Calculated properties

tetragonal Cs2CaSnO4 (I-4, no. 82)
functional: r2SCAN
volume per atom: 22 Å³ per atom

tetragonal ZrMoO2(PO4)2 (P4/n, no. 85)
functional: r²SCAN+rVV10
volume per atom: 12 Å³ per atom

KNO3 phase II
functional: r2SCAN
volume per atom: 16 Å³ per atom
experiment: volume = 15.96 Å³/atom (298 K, diffraction)

tetragonal ordered Hf0.5Zr0.5C (P4/mmm, no. 123)
functional: r2SCAN
volume per atom: 13 Å³ per atom